Simulation summary

With GGA-PBEsol, we obtain for the (11-20) surface of AgIn (space group P3m1) (9.4 Å film) a mean distance to the nearest neighbour of 2.777 Å, a distance between the film's outermost nuclei of 8.302 Å and a shortest distance between two atoms of 2.730 Å.
Calculations on the (112̄0) surface of ordered Ga₀.₅Al₀.₅N (space group #156) (slab thickness = 7.9 Å) with LDA (remark: doubtful: it includes the strain energy of another functional's geometry) yield a surface energy of 2.21 J/m².
With r²SCAN, we obtain for the (0 1 0) surface of Bi₃Al₂Ga (space group #44) (slab thickness = 6.7 Å) a surface energy of 0.51 J/m².
With GGA-PBEsol, we obtain for a (100) film of MnAlGe (about 8 Å thick, with Fe for the outermost Mn) a magnetic moment of 0.67 μB per atom.
With revPBE+D3(BJ), we obtain for the (1 1 1) surface of Au (gold) (slab thickness = 16.5 Å) a work function of 5.17 eV. As measured, it has a work function of 5.31 eV (fcc, (111) face).
With HSE03, we obtain for a sheet of PtS2 (space group P-3m1) (2 layers) a computed band gap of 1.22 eV. In experiments on PtS2 (1T layered, P-3m1), the band gap is 1.03 eV (few layers, film, 3.8 nm, 77 K, STS).
With GGA-PBEsol, we obtain for SnSi2Ge3 (space group Imm2) a volume of 23.5 Å³ per atom.
With EAM (force field), we obtain for the (1 1 1) surface of Pd (palladium) (slab thickness = 20.1 Å) a surface energy of 1.22 J/m². When Pd (fcc, Fm-3m) is measured, the mean surface energy is 2.1 J/m².
With PET-OMat-S (machine-learned potential), we obtain for a neutral missing Ge atom in GeSb₂Te₄ (GST124) (space group #166) (28-atom supercell, elemental reference states) a formation energy of 0.45 eV.
With GGA-PBE, we obtain for Hf₃CN₂ (space group #164) (+0.8% biaxial strain in the (0001) plane ({111} of the parent cubic lattice)) a density of states within about 0.4 eV of the Fermi level of 0.280 states/eV per atom.
Calculations on a 2D slab of Hf₃Se₄STe with GGA-PBE (remark: doubtful: the cell and its end members may not have kept one structure) yield an energy of mixing from Hf3Se5Te and Hf3S5Te as such sheets of 0.004 meV/atom.
Calculations on a Bi dopant on a Cd site in CdCu₂SiSe₄ (space group #82) (site fraction 1/4) with revPBE+D3(BJ) yield a computed widest gap near the Fermi level of 0.622 eV and a computed gap between filled and empty levels of 0.000 eV.
With LDA, we obtain for a 2D slab of ordered Sn₀.₅Ge₀.₅Bi₂Se₄ (remark: doubtful) a work function of 5.79 eV.
With r²SCAN, we obtain for the (1 0 0) surface of B₂Te₅ (space group #87) (slab thickness = 7.6 Å) a computed smallest direct gap of 1.077 eV.
Calculations on a neutral Zn vacancy (site 2 of 2) in MgCd3Zn2S6 (space group P3m1) (36-atom cell, from the pure elements) with GGA-PBE yield a formation energy of 4.02 eV.
With LAK, we obtain for PdAu (space group R-3m) (remark: doubtful) a density of states within about 0.4 eV of the Fermi level of 0.583 states/eV per atom.
With GGA-PBEsol, we obtain for a (101̄0) slab of CdSe (cadmium selenide) (approximately 11 Å thick, with S on the outermost Se sites) an ionization energy of 5.84 eV.
With rev-vdW-DF2, we obtain for a 2D slab of tungstenite (tungsten disulfide) (space group #194) (3-layer stack) a cleavage energy of 0.39 J/m².
With PET-OMat-S (machine-learned potential), we obtain for ordered Sn₀.₂₅Si₀.₂₅Ge₀.₅ (space group #115) an elastic Debye temperature of 304.6 K.
With LDA, we obtain for a 2D slab of ordered SnS₀.₅Se₀.₅ (space group #38) (1 monolayer) a cleavage energy of 0.43 J/m².
With rev-vdW-DF2, we obtain for an As dopant on a Se site (site 4 of 4) in Mo₂WNbSe₈ (space group #187) (site fraction 1/24) a density of states within about 0.4 eV of the Fermi level of 0.367 states/eV per atom.
Calculations on the (110) surface of chalcopyrite AgInSe2 (space group I-42d) (6.4 Å film) with PBEsol+D3(BJ)-ATM yield a computed smallest direct gap of 1.292 eV. Experiment gives bulk AgInSe2 (chalcopyrite, I-42d) a band gap of 1.24 eV.
Calculations on a 2D slab of Janus PtSSe (3-layer stack) with PBE+D3(BJ) yield a cleavage energy of 0.74 J/m².
Calculations on ordered Ta₀.₅Nb₀.₅P (space group #7) with r²SCAN yield an energy of mixing from NbP and TaP in the I41md structure of -1.637 meV/atom.
Calculations on the (11-20) surface of Zn2SeTe (space group P3m1) (6.2 Å film) with HSE yield a computed smallest direct gap of 3.088 eV. Experimentally, bulk ZnSe0.5Te0.5 (alloy, F-43m) has a band gap of 2.3 eV.
Calculations on a Si dopant on a Ga site (site 2 of 2) in Al₃Ga₂InP₆ (space group #8) (site fraction 1/6) with SevenNet-l3i5+D3(BJ) (machine-learned potential) yield a substitution energy of 0.23 eV.
Calculations on a (110) slab of Fe (iron) (approximately 10 Å thick, with Ru on the outermost Fe sites) with GGA-PBE yield a density of states within about 0.2 eV of the Fermi level of 1.222 states/eV per atom, a spin polarisation near the Fermi level of 9.50 % and a largest spin moment on one atom of 2.446 μB.
Calculations on ordered In₀.₈Ga₀.₂As (space group #44) with GGA-PBE yield a volume of 28.4 Å³ per atom.
With r²SCAN, we obtain for AgPt₂Fe (space group #12) a volume of 15.1 Å³ per atom.
With r²SCAN, we obtain for a 2D slab of BiSbTeSe₂ (remark: doubtful: it includes the strain energy of another functional's geometry) an energy of mixing from BiSbTe3 and BiSbSe3 as such sheets of 16.61 meV/atom.
Calculations on a neutral missing S atom (site 1 of 2) in ordered In₁.₅Ga₀.₅S₃ (space group #146) (30-atom supercell, elemental reference states) with LDA (remark: doubtful: it includes the strain energy of another functional's geometry) yield a formation energy of 2.03 eV.
Calculations on a P dopant on an O site in a sheet of WO₂ (tungsten dioxide) (12.5% P doping) with GGA-PBE (remark: doubtful) yield a work function of 6.63 eV.